DFT results

DFT-PBEsol run on Ti2AlCuO6 in R3, #146, (0001)-plane biaxial strain: -2.25%, cell clamped out of plane (remark: doubtful) finished: static dielectric constant = 25.2
PW91 run on B1 LiCl (remark: doubtful) finished: hole mass (harmonic mean over directions) = 1.142 m_e
DFT (r2SCAN) run on LaCrO3 in Pnma finished: largest spin moment on one atom = 2.780 μB [expt.: ordered moment = 2.49 μB (powder, for Cr, neutron diffraction)]
AM05 run on cubic Laves phase Ir2Th finished: formation energy = -0.80 eV/atom [expt.: formation enthalpy = -234 kJ/mol (give or take 0.035, by high-temperature direct synthesis calorimetry)]
r²SCAN+rVV10 run on Pt3Sn in Pm-3m, #221, in the VPt3 lattice finished: density of states within about 0.2 eV of the Fermi level = 0.262 states/eV per atom
PBE0 run on Al3AsSb2 in P3m1, #156, +3% biaxial strain parallel to (11-20) finished: calculated band gap = 1.27 eV
rev-vdW-DF2 run on Pb3GeO4 in Cm, #8 finished: mean distance from the Pb site to its 4 nearest neighbours = 2.429 Å
PET-OMat-S (machine-learned potential) run on CuZnSi2 in Pmn21, #31 finished: formation energy = 0.22 eV/atom